Calculated properties

crystal  symmetry  system  functional  remark  result  lab value
LiNbS<sub>3</sub>  P4mm  -  PBEsol  -  D<sub>calc</sub> 2.700 g/cc; mean nearest-neighbour (NN) spacing 2.327 angstrom; length of lattice vector a 4.693 angstrom; lattice parameter c 5.474 angstrom; average distance from the S site to the atoms in its nearest-neighbour shell 2.417 angstrom  -
rock-salt tin telluride  -  -  PW91  -  bulk modulus K 41 GPa  bulk modulus 43.5 GPa (cubic, 300 K)
NbMoS<sub>4</sub>  P2/m  at a pressure of 1 GPa  PBE+D3(BJ)  -  DOS near E<sub>F</sub> (about ±0.2 eV) 0.530 states/eV per atom  -
aluminum nitride (AlN)  F-43m  -  PBE0  -  computed minimum vertical band gap 6.432 eV  AlN (F-43m): smallest direct gap 5.93 eV (film, spectroscopic ellipsometry)
gallium selenide (GaSe)  -  nanosheet, strained +1.2% along both in-plane axes  HSE06@PBE  -  EA 3.55 eV  -
GePtS<sub>2</sub>Se<sub>2</sub>  P3m1  biaxial ε<sub>∥</sub> = +3%, (0001) plane  PBE+D3(BJ)  -  length of lattice vector a 3.698 angstrom; lattice parameter c 20.74 angstrom; D<sub>calc</sub> 6.623 g/cc; mean nearest-neighbour (NN) spacing 2.498 angstrom; smallest first-neighbour distance of germanium 2.508 angstrom; largest Ge–ligand distance in the first coordination shell 2.597 angstrom  -
ZrSiC<sub>2</sub>  P6<sub>3</sub>mc  biaxial ε<sub>∥</sub> = -1%, (10-10) plane  HSE06@PBE  doubtful: the k-points may have missed a band edge, or a crossing of bands  computed minimum vertical band gap 1.392 eV  -
Cd<sub>2</sub>SSe  P3m1  biaxial ε<sub>∥</sub> = -1.2%, (0001) plane  PBE+D3(BJ)  -  average volume per atom 26.4 Å³/atom  -
Pb<sub>2</sub>CGe  P-4m2  -  PBEsol+SOC  -  computed bandgap energy 0.00 eV  -
Ga<sub>3</sub>Al<sub>2</sub>P<sub>2</sub>Sb<sub>3</sub>  Cm  -  PBE0@PBE  -  computed minimum vertical band gap 1.670 eV  -
Sn<sub>4</sub>ZnTe<sub>5</sub>  I4/mmm  -  PBEsol  -  E<sub>form</sub> -0.23 eV/atom  -
Zn<sub>4</sub>ZrSb<sub>2</sub>As<sub>2</sub>  P4/mmm  biaxial ε<sub>∥</sub> = -3%, (001) plane  PBEsol  -  length of lattice vector a 3.817 angstrom; lattice parameter c 12.93 angstrom; D<sub>calc</sub> 6.578 g/cc; mean nearest-neighbour (NN) spacing 2.625 angstrom; smallest first-neighbour distance of zinc 2.594 angstrom; largest Zn–ligand distance in the first coordination shell 2.699 angstrom  -
manganese (Mn)  Fm-3m  at a pressure of 4 GPa  rSCAN  doubtful  DOS near E<sub>F</sub> (about ±0.2 eV) 1.367 states/eV per atom; mean carrier speed at the Fermi energy 4.182 10⁵ m/s  -
Hf<sub>2</sub>ZrTiO<sub>8</sub>  P-4m2  at a pressure of 3 GPa  PBE  -  average volume per atom 10.8 Å³/atom  -
molybdenum monoarsenide (MoAs)  P6<sub>3</sub>/mmc  -  r²SCAN  -  average volume per atom 16.2 Å³/atom  -
cubic rhenium trioxide  -  under uniaxial strain of +2% in the [001] direction  PBE  doubtful  DOS near E<sub>F</sub> (about ±0.2 eV) 0.230 states/eV per atom  -
hexagonal boron nitride  -  under uniaxial strain of -1.5% in the [1-100] direction  rVV10  doubtful  direction-averaged hole mass m<sub>h</sub> (harmonic mean) 1.150 m_0  -
TaVN<sub>2</sub>  P-6  under uniaxial strain of -1.5% in the [1-100] direction  PBE  -  average volume per atom 10.5 Å³/atom  -
Zn2Al2O5  P63/mmc  -3% biaxial strain in the (10-10) plane  PBEsol  -  average volume per atom 10.0 Å³/atom  -
TiO2  P3121  -1% biaxial strain in the (0001) plane  Buckingham (force field)  -  average volume per atom 21.3 Å³/atom  unstrained TiO2 (P42/mnm): volume 10.41 Å³/atom (diffraction)
Ga<sub>4</sub>N<sub>3</sub>P  P3m1  -  PBE+D3(BJ)  doubtful: the cell may not be fully relaxed  average volume per atom 17.8 Å³/atom  -
GeSn<sub>3</sub>C<sub>6</sub>  Cm  -  RPBE  doubtful: it includes the strain energy of another functional's geometry  E<sub>form</sub> 0.82 eV/atom  -
Ge<sub>3</sub>Si<sub>3</sub>N<sub>8</sub>  C2  biaxial ε<sub>∥</sub> = +1%, (010) plane  PBEsol  -  energy difference ΔE with respect to the unstrained lattice 1.956 meV per atom; mean biaxial stress (tension positive) 3.057 GPa  -
WMoN<sub>2</sub>  Imm2  under uniaxial strain of +1.2% in the [010] direction  PBE  -  largest N–ligand distance in the first coordination shell 2.254 angstrom; mean lateral strain ε<sub>lat</sub> -0.353 %  -